{"formula": "beta-Sn3N4", "case": "+1% uniaxial strain along [0001]", "xc": "PBE", "elastic strain energy [meV atom⁻¹]": 1.127, "stress along the uniaxial loading direction (positive for tension) [GPa]": 2.053}
{"formula": "fluorite-type SrCl2", "case": "+2% biaxial strain in the (001) plane", "xc": "PBEsol", "remark": "without LO-TO splitting", "highest phonon wavenumber at q = 0 (without LO–TO splitting) [cm⁻¹]": 184}
{"formula": "rock-salt GaAs", "sg": "Fm-3m, #225", "xc": "r2SCAN", "DOS near EF (about ±0.2 eV) [states/eV per atom]": 0.532, "average Fermi velocity [10⁵ m/s]": 9.322, "energy difference ΔE with respect to the wurtzite phase [meV atom⁻¹]": 391.5}
{"formula": "La2ScYO6", "sg": "P21/c", "xc": "PBE", "CBM effective mass [m0]": 1.53}
{"formula": "CaIrO3", "sg": "Cmcm, #63", "case": "+1.6% biaxial strain in the (001) plane, other dimensions held", "xc": "PBE", "calculated Eg [eV]": 0.00, "measured": "unstrained CaIrO3 (post-perovskite, Cmcm): band gap = 0.34 eV (resistivity)"}
{"formula": "Zr5Te2Se2", "sg": "C2/m", "case": "+1% biaxial strain in the (100) plane", "xc": "LDA", "DOS near EF (about ±0.2 eV) [states/eV per atom]": 0.587, "elastic strain energy [meV atom⁻¹]": 1.614, "mean in-plane normal stress in the tension-positive convention [GPa]": 1.196}
{"formula": "Si-II", "case": "+4.5% uniaxial strain along [110], other dimensions held", "xc": "MACE-MPA-0 (machine-learned potential)", "lowest zone-center optical phonon frequency (negative if imaginary) [cm⁻¹]": 135.7}
{"formula": "Cd2ZnCl6", "sg": "C2/m, #12", "case": "+1.6% biaxial strain in the (010) plane, other dimensions held", "xc": "optB86b-vdW", "calculated Eg [eV]": 3.45}
{"formula": "V2O5", "sg": "I4/mmm, #139", "xc": "RPBE", "DOS near EF (about ±0.2 eV) [states/eV per atom]": 0.290}
{"formula": "GaAlSb2", "sg": "P-4m2, #115", "case": "-3% biaxial strain in the (001) plane", "xc": "PBE", "elastic strain energy [meV atom⁻¹]": 14.47, "mean in-plane normal stress in the tension-positive convention [GPa]": -2.622}
{"formula": "Ga5Al3Sb3As5", "sg": "P3m1, #156", "xc": "PET-OMAD-S (machine-learned potential)", "remark": "without LO-TO splitting", "highest phonon wavenumber at q = 0 (without LO–TO splitting) [cm⁻¹]": 347}
{"formula": "NaLiSbNbS6", "sg": "R3, #146", "case": "+4.5% uniaxial strain along [0001]", "xc": "PBE", "average Poisson strain [%]": -0.209}
{"formula": "TiO2-II", "sg": "Pbcn", "xc": "LDA", "atomic volume [Å^3/atom]": 9.9, "measured": "TiO2 (P42/mnm): volume = 10.38 Å³/atom (diffraction)"}
{"formula": "Ta3Mo2CrN6", "sg": "C2/m", "case": "-2.25% biaxial strain in the (001) plane", "xc": "PBE", "DOS near EF (about ±0.4 eV) [states/eV per atom]": 0.368, "elastic strain energy [meV atom⁻¹]": 22.87, "mean in-plane normal stress in the tension-positive convention [GPa]": -16.22}
{"formula": "SiC", "sg": "P-6m2, #187", "case": "+1.2% biaxial strain in the (0001) plane", "xc": "LDA", "remark": "without LO-TO splitting", "highest phonon wavenumber at q = 0 (without LO–TO splitting) [cm⁻¹]": 986, "measured": "unstrained SiC (3C (zinc blende), F-43m): highest zone-centre phonon = 797.5 cm⁻¹ (292 K, FTIR reflectance)"}
{"formula": "Bi2InSbTe6", "case": "sheet", "xc": "r2SCAN", "cell length a [Å]": 4.347, "unit cell dimension b [Å]": 7.538, "⟨dNN⟩ [Å]": 3.005, "geometric thickness (center to center of the outermost atoms) [Å]": 7.424}
{"formula": "Mo2Ru2CP3", "sg": "P3m1, #156", "case": "+1.5% biaxial strain in the (0001) plane", "xc": "r2SCAN", "calculated Eg [eV]": 0.00}
{"formula": "SbBiN2O", "sg": "Cc, #9", "case": "+5.4% shear strain between [010] and [001]", "xc": "PBEsol", "calculated lowest direct bandgap [eV]": 0.548}
{"formula": "GaAlBN3", "sg": "P3m1, #156", "case": "at 6 GPa", "xc": "PET-MAD-S 1.6 (machine-learned potential)", "atomic volume [Å^3/atom]": 9.0}
{"formula": "CrTiHfN3", "sg": "P3m1, #156", "xc": "RPBE", "magnetic moment per atom [μB per atom]": 0.34}
{"formula": "Zn4GeSiO8", "sg": "I-4", "case": "+1.5% uniaxial strain along [100]", "xc": "PBE", "remark": "doubtful", "hole effective mass mh* harmonically averaged over directions [m0]": 3.104}
{"formula": "wurtzite InSb", "sg": "P63mc, #186", "case": "+2% biaxial strain in the (0001) plane", "xc": "LDA", "lowest zone-center optical phonon frequency (negative if imaginary) [cm⁻¹]": 29.11}
{"formula": "InGa4P5", "sg": "R3m, #160", "xc": "PET-OMat-S (machine-learned potential)", "elastic stiffness c44 [GPa]": 38.98, "Poisson's ratio (Voigt–Reuss–Hill average)": 0.246, "calculated Vickers hardness (empirical relation) [GPa]": 6.591, "longitudinal wave velocity of the polycrystalline aggregate [km s⁻¹]": 5.585, "isotropic aggregate VS [km s⁻¹]": 3.243, "θD from elastic constants [K]": 382.6}
{"formula": "D03 Fe3Ga", "sg": "Fm-3m, #225", "case": "spins alternating (110) planes", "xc": "LDA (VWN)", "DOS near EF (about ±0.4 eV) [states/eV per atom]": 1.253, "largest local magnetic moment (spin contribution) [Bohr magnetons]": 2.152, "measured": "Fe3Ga (Fm-3m): ordered moment = 1.5 μB (for Fe, 298 K, site A)"}